DFT results

When Pd2Tl3 (P-3m1, trigonal) is calculated with r2SCAN-L, the DOS within ~0.2 eV of E_F is 0.328 states/eV per atom.

When MgNi2Zn3 (P6/mmm, hexagonal) is calculated with HISS, the lowest q = 0 optical phonon frequency ν_opt (minus sign if imaginary) is 45.97 cm⁻¹.

We ran HSE03 on TiWC2 (R3m, rhombohedral) (remark: without LO-TO splitting) and found that its highest phonon wavenumber at q = 0 (without LO–TO splitting) is 776 cm⁻¹.

We ran GGA-PBEsol on Sr4BaO5 (I4/mmm, tetragonal) and found that its ε_s is 39.9.

When Ba4Bi3SbO10 (P1) is calculated with r²SCAN, the average distance between Sb and its 4 nearest neighbours is 2.156 Å.

When MoCo (P4/mmm, tetragonal) (+2% (001) biaxial strain) is calculated with GGA-PBEsol, the mean atomic volume is 12.8 Å^3/atom.

When HfZrPb4 (P-1) is calculated with r²SCAN, the compression modulus is 79 GPa.

We ran LDA on D019 Mn3Sn (remark: doubtful: it includes the strain energy of another functional's geometry) and found that its E_f is 0.57 eV per atom.

We ran rVV10 on BN (boron nitride) (P-6m2, hexagonal) (+1.5% axial strain in the [0001] direction) and found that its mean atomic volume is 9.2 Å^3/atom. In the lab, unstrained BN (F-43m) shows a volume of 5.91 Å³/atom (diffraction).

When Pb6S3Se2Te (C2/m, monoclinic) is calculated with TM, the calculated E_g^dir is 0.479 eV.

We ran LDA on Sr2IrZnC (P4/mmm, tetragonal) (cell parameters taken from Sr2IrAuC) and found that its DOS within ~0.2 eV of E_F is 0.501 states/eV per atom.

When Li2RbPSeS3 (Cm, monoclinic) is calculated with r²SCAN, the density ρ is 2.711 g cm⁻³, the mean NN distance is 2.341 Å, the lattice parameter a is 8.400 Å, the b is 9.345 Å, the c lattice constant is 6.269 Å and the interaxial angle β in the conventional cell is 130.5 degrees.

When LaIr3Pt2 (P6/mmm, hexagonal) is calculated with GGA-PBEsol, the elastic constant C33 is 459.4 GPa, the elastic constant C44 is 111.0 GPa, the direction-averaged Drude plasma frequency is 4.904 eV, the bare in-plane plasma frequency ω_p,ab is 4.900 eV, the bare c-axis plasma frequency ω_p,c is 4.911 eV and the directionally averaged resistivity–mean free path product is 9.887 10⁻¹⁶ Ω m².

We ran vdW-DF3-opt2 on CrF6 (chromium(VI) fluoride) (R-3, rhombohedral) (at a pressure of 2 GPa) and found that its mean atomic volume is 11.5 Å^3/atom.

When ZrZnAl2 (P4/mmm) is calculated with GGA-PBEsol, the basal-plane ρ_e-ph at room temperature is 6.781 μΩ·cm, the 300 K lattice-scattering resistivity along c is 5.679 μΩ·cm, the electron-phonon mass enhancement parameter λ is 0.170 and the mean free path l_e of conduction electrons at room temperature is 23.97 nm.

When Ir4PdPt3 (I4/mmm, tetragonal) (cell parameters taken from Co4PdPt3) is calculated with GGA-PBEsol, the DOS within ~0.2 eV of E_F is 1.108 states/eV per atom.

We ran BEEF-vdW on half-Heusler HfIrAs (F-43m) and found that its mean atomic volume is 19.3 Å^3/atom.

We ran MACE-MPA-0 (machine-learned potential) on VWCo2Sb2 (P-4m2, tetragonal) and found that its compression modulus is 153 GPa.

We ran SevenNet-0+D3(BJ) (machine-learned potential) on Sn2S3Te (P-3m1, trigonal) (ε_biax = +1% in the (0001) plane, all other strains zero) and found that its energy difference ΔE with respect to the unstrained lattice is 1.982 meV per atom and its mean biaxial stress (tension positive) is 1.285 GPa.

When Zn3SnSeTe3 (P4/mmm, tetragonal) is calculated with HSE06, the DOS within ~0.2 eV of E_F is 0.187 states/eV per atom.

We ran PET-OMat-S+D3(BJ) (machine-learned potential) on CsRb2KS2 (P-4m2, tetragonal) and found that its mean atomic volume is 38.5 Å^3/atom.

We ran r²SCAN on Ba2VO4 (I4/mmm) and found that its net spin moment is 0.14 μ_B/atom.

We ran GGA-PBEsol on ScAgSe2 (R3m) (+3% uniaxial strain along [0001]) (remark: without LO-TO splitting) and found that its highest phonon wavenumber at q = 0 (without LO–TO splitting) is 280 cm⁻¹.

We ran evGW@r2SCAN on GaAlS2Se (Cm, monoclinic) (+2.4% axial strain in the [010] direction) and found that its calculated energy gap is 3.79 eV.